First-principles data

formula & space group & system & method & remark & calculated band gap [eV] & observed \\
\hline
InB2N3 & R-3c & - & HSE06@PBE & - & 3.19 & - \\
ZnMg3O4 & P-43m & - & PBE0@PBE & - & 5.05 & - \\
β-PbLi & Pm-3m & (110) surface, film thickness 5.0 Å & DFT (PBE) & - & 0.00 & - \\
Na3As-type Rb3As & - & (0001) surface, film thickness 5.4 Å & DFT (PBE) & doubtful: the gap is so narrow that the bands may be crossed or inverted & 0.08 & - \\
TlGaTe2 & I4/mcm & - & DFT (PBEsol) & doubtful: the gap is so narrow that the bands may be crossed or inverted & 0.11 & band gap = 0.84 eV (thermal gap from electrical transport) \\
InAu & P4/mmm & (110) surface, film thickness 5.3 Å & DFT (PBE) & - & 0.00 & bulk InAu (phase not stated): band gap = 0 eV (a metal, no gap) \\
BSbO4 & I-4 & (100) surface, film thickness 4.8 Å & DFT (PBEsol) & - & 3.35 & - \\
HfSe2 & - & ultrathin sheet & DFT-LDA & - & 0.78 & - \\
KSbS2 & C2/c & (001) surface, film thickness 5.9 Å & PBE+D3(BJ) & - & 1.51 & bulk KSbS2 (C2/c): band gap = 1.67 eV (polycrystal, 300 K, database entry flagged as not calculated) \\
half-Heusler LiCdAs & F-43m & (110) surface, 6.7 Å film & PBEsol+D3(BJ) & - & 0.50 & - \\
PtNi & - & film with its surfaces parallel to the (100) planes, slab thickness ca. 9 Å, Miller indices {111} in the underlying cubic lattice, Pd substitution at the outermost Pt positions & r2SCAN meta-GGA & - & 0.00 & - \\
InGaAsSb & R3m & - & DFT (PBEsol) & - & 0.00 & - \\
Sb2STe2 & R3m & ultrathin sheet, 2-layer stack & BLYP & - & 0.38 & - \\
MgSn3Ge2Si2N8 & P1 & - & PBE0@PBE & - & 2.29 & - \\
LaOBiSe2 & - & ultrathin sheet & DFT-LDA & - & 0.88 & - \\
Zr2GeSiO8 & Pm & - & DFT (PBE) & - & 2.20 & - \\
AlIn2Cu3O6 & C2/m & (100) surface, film thickness 14.3 Å & DFT-LDA & doubtful: the gap is so narrow that the bands may be crossed or inverted & 0.09 & - \\
MoSeTe & P63mc & ultrathin sheet, 1 monolayer & DFT-LDA & - & 1.43 & - \\
Cd6S5Se & Cm & - & HSE06@PBE & - & 1.90 & - \\
ZnCdSe2 & R3m & - & r2SCAN meta-GGA & - & 1.20 & ZnCdSe2 (alloy, F-43m): band gap = 2.1 eV (experimental value quoted from Adachi's 2009 compilation) \\
Zn3MgO4 & P3m1 & - & PBE+D3(BJ) & - & 1.40 & Mg0.25Zn0.75O (alloy, wurtzite, P63mc): band gap = 3.8 eV (film, 300 K, optical absorption) \\
Rb2OsBr6 & Fm-3m & (111) surface, 17.9 Å film & DFT (PBEsol) & - & 0.00 & - \\
Li & Im-3m & (110) surface, 7.3 Å film & BLYP & - & 0.00 & bulk Li (bcc, Im-3m): band gap = 0 eV (a metal, no gap) \\
ZnHfO3 & R3c & - & DFT (PBE) & - & 3.65 & - \\